First-principles data

When PdNi₅Sn₂ (Pmm2) is calculated with PET-OMat-S (machine-learned potential), the bulk modulus is 160 GPa.
When cubic ZrAl₃ is calculated with MACE-MPA-0 (machine-learned potential), the bulk modulus is 106 GPa.
When Pb₄SSe₂Te (P3m1) is calculated with PET-OMAD-S (machine-learned potential), the bulk modulus is 35 GPa.
When CaPbTe₂ (P4/mmm) is calculated with DFT (PBE), the bulk modulus is 38 GPa.
When TaMo₂N₃ (P3̄m1) is calculated with PET-MAD-S 1.6 (machine-learned potential), the bulk modulus is 291 GPa.
When KLaTi₂O₆ (Amm2) is calculated with SevenNet-l3i5+D3(BJ) (machine-learned potential) (remark: doubtful: the cell is unstable against strain in DFT), the bulk modulus is 155 GPa.
When Hf3V2N5 (Immm) is calculated with SevenNet-l3i5 (machine-learned potential), the bulk modulus is 248 GPa.
We ran PET-MAD-S 1.6+D3(BJ) (machine-learned potential) on HgInGaTe₄ (Aem2) and found that its bulk modulus is 30 GPa.
We ran MACE-MPA-0 (machine-learned potential) on LiCo₂Sn (Fm3̄m) (constrained to the LiPd₂Sn lattice) and found that its bulk modulus is 42 GPa.
When Y2GeSiO7 (Cm) is calculated with SevenNet-l3i5+D3(BJ) (machine-learned potential), the bulk modulus is 129 GPa.
When Sr₄ICl₇ (Pm) is calculated with DFT-LDA, the bulk modulus is 46 GPa.
When Mg2HgS2Se (P3m1) is calculated with MACE-MPA-0 (machine-learned potential), the bulk modulus is 49 GPa.
When B1 PbS is calculated with DFT (PBEsol), the bulk modulus is 60 GPa. As measured, it has a bulk modulus of 62 GPa (298 K, adiabatic).
We ran EAM (force field) on FePt (Pm-3m) (remark: not the ground state) and found that its bulk modulus is 246 GPa. Experimentally, FePt (L1_0 tetragonal, P4/mmm) has a bulk modulus of 231 GPa (300 K, high-pressure synchrotron powder XRD).
We ran PET-OMat-S (machine-learned potential) on Li3Ag (Fm-3m) and found that its bulk modulus is 25 GPa.
We ran PET-OMat-S (machine-learned potential) on KTaO₂S (P4mm) and found that its bulk modulus is 66 GPa.
We ran DFT (PBEsol) on TiNi₂Al (Fm3̄m) and found that its bulk modulus is 180 GPa.
When layered LiRhO₂ (R3̄m) is calculated with DFT (PBE), the bulk modulus is 116 GPa.
We ran r²SCAN+D3(BJ)-ATM on gamma-InSe (R3m) and found that its bulk modulus is 26 GPa. Experimentally, InSe (R3m) has a bulk modulus of 24 GPa (γ, single crystal, single-crystal XRD).
We ran DFT (PBEsol) on CsCl-type AlIr and found that its bulk modulus is 248 GPa.
We ran r2SCAN meta-GGA on K₂PdC₂ (P3̄m1) and found that its bulk modulus is 38 GPa.
When ScCu2AlO4 (C2/m) is calculated with MACE-MPA-0 (machine-learned potential), the bulk modulus is 149 GPa.
We ran SevenNet-0 (machine-learned potential) on Fe₄B₃ (C2/c) and found that its bulk modulus is 257 GPa.
When CuPt-ordered InGaSb2 (R3m) is calculated with DFT (PBEsol), the bulk modulus is 46 GPa.